monoclinic Ni<sub>3</sub>Pt in #12, +2% uniaxial strain along [010] by SevenNet-0 (machine-learned potential) -> energy relative to the unstrained cell 3.033 meV/atom, uniaxial stress, positive in tension 3.652 GPa
monoclinic Nb<sub>3</sub>Ta<sub>2</sub>As<sub>5</sub> in #12 by r2SCAN -> lattice constant a 12.61 Å, lattice constant b 3.429 Å, lattice constant c 9.403 Å, density 8.957 g/cm³, mean distance to the nearest neighbour 2.596 Å, β of the conventional cell 112.2 °
rhombohedral Co<sub>4</sub>GeSi<sub>3</sub> in #146, +1.5% uniaxial strain along [0001] by GFN1-xTB (tight binding) -> volume 11.6 Å³/atom
monoclinic Sn<sub>2</sub>Cu<sub>3</sub>Ag<sub>3</sub> in #6, +3% uniaxial strain along [100] by PBE -> lattice constant a 5.092 Å, lattice constant b 4.490 Å, lattice constant c 6.037 Å, density 9.048 g/cm³, mean distance to the nearest neighbour 2.736 Å, shortest distance from Ag to its first shell of neighbours 2.742 Å
rutile GeO<sub>2</sub> in #136 by PBEsol (remark: doubtful: it includes the strain energy of another functional's geometry) -> energy of formation -1.76 eV/atom; vs experiment: formation enthalpy -580.1 kJ/mol (298.15 K)
monoclinic Ga<sub>3</sub>InN<sub>4</sub> in #8 by GLLB-SC -> calculated smallest direct gap 1.749 eV; vs experiment: Ga3InN4 (alloy, P63mc): band gap 2.55 eV (film, 105 nm, 295 K, optical transmission)
orthorhombic Ir<sub>3</sub>TaO<sub>8</sub> in #65 by r2SCAN -> density of states within about 0.4 eV of the Fermi level 0.337 states/eV per atom
orthorhombic TiZr<sub>2</sub>Pb<sub>3</sub>O<sub>9</sub> in #38, -3% biaxial strain in the (100) plane by MACE-MPA-0 (machine-learned potential) -> volume 14.0 Å³/atom